Calculated properties

Compound, Symmetry, Case, Theory, Remark, Result, observed
MnP-type PtGe, Pnma, -, r2SCAN, -, V/N 17 A^3/atom, volume 16.08 Å³/atom (diffraction)
bismuthinite (Bi2S3), Pnma, -, BLYP, it relaxed far from the starting structure; the highest of several in any direction, LO phonon frequency at Γ 285 cm-1, -
rock-salt RbI, Fm-3m, -, revPBE+D3, -, highest zone-center phonon frequency with LO-TO splitting 102 cm-1; LO phonon frequency at Γ 102 cm-1, zone-centre LO phonon 103 cm⁻¹ (infrared reflectivity oscillator fit)
zircon-type TmPO4, -, -, vdW-DF-cx, -, V/N 12 A^3/atom, volume 11.62 Å³/atom (diffraction)
MgO, -, -, revPBE+D3, -, formation enthalpy -2.8 eV per atom, formation enthalpy -603 kJ/mol (from combustion enthalpy of the element)
orthorhombic Al2W3O12, -, -, LDA, -, lattice parameter a 12.467 angstrom; b 8.996 angstrom; lattice parameter c 9.082 angstrom, -
C15 ZrMo2, -, -, HSE06+D3, -, bulk elastic modulus 224 GPa, "bulk modulus 200.4 GPa (C15, sample with 5% Mo second phase, 0.7% porosity, ultrasonic velocities)"
KZn4(BO3)3, P2/c, -, r2SCAN, -, formation enthalpy -2.1 eV per atom, -
LiSrAlF6 (LiSAF), -, -, RPBE, -, V/N 14 A^3/atom, -
pyrochlore Y2Ti2O7, Fd-3m, -, r²SCAN+D4, without LO-TO splitting, highest Γ-point phonon frequency 791 cm-1, -
2H-WSe2, -, structure from r2SCAN with the rVV10 vdW correction, B3LYP, it relaxed far from the starting structure, calculated direct gap E_g^dir 2.34 eV, "smallest direct gap 1.69 eV (as the energy of the A exciton, extrapolated to 0 K, by reflectance contrast spectroscopy, on a flake 20 nm thick)"
Cs2TlAgBr6, Fm-3m, -, revPBE, -, formation enthalpy -1.0 eV per atom, -
B6P, R-3m, -, PBE0, -, calculated bandgap energy 4.0 eV, band gap 3.35 eV
KInSe2, C2/c, -, LDA, -, V/N 30 A^3/atom, volume 31.17 Å³/atom (diffraction)
CsCu2I3, Cmcm, structure from r2SCAN with the rVV10 vdW correction, DD-RSH-CAM with spin-orbit coupling, -, calculated bandgap energy 4.5 eV, -
NaVSi2O6 pyroxene, -, -, vdW-DF3-opt2, -, lattice parameter a 9.734 angstrom; b 8.721 angstrom; lattice parameter c 5.262 angstrom; angle between the a and c axes 106.81 degrees, "a = 9.634, b = 8.741, c = 5.296 Å (on the paper's own axes)"
zinc-blende CdSe, F-43m, -, PBEsol, -, lattice parameter a 6.082 angstrom, "a = 6.05 Å (cubic, 300 K)"
ErPdBi, F-43m, -, optB86b-vdW, 4f levels left out, calculated bandgap energy 0.0 eV, -
NaSc(SeO3)2, Pnma, on the r2SCAN structure, an optimally tuned hybrid with spin-orbit coupling, -, calculated bandgap energy 6.5 eV, "optical gap 5.5 eV (298 K, UV-vis diffuse reflectance)"
alpha-MnS, -, -, B3LYP, -, formation enthalpy -1.2 eV per atom, "formation enthalpy -51.2 kcal/mol (α, 298 K)"
Co2Al5, P6_3/mmc, -, revPBE, -, magnetic moment 0.0 μ_B/atom, -
otavite (CdCO3), R-3c, -, revPBE, -, formation enthalpy -1.2 eV per atom, "formation enthalpy -750.6 kJ/mol (otavite, 298 K)"
γ-CuBr, -, -, PBEsol, -, calculated bandgap energy 0.4 eV, "band gap 2.94 eV (cubic, 300 K, direct)"
Heusler Ru2MnSi, Fm-3m, -, revPBE, -, formation enthalpy -0.5 eV per atom, -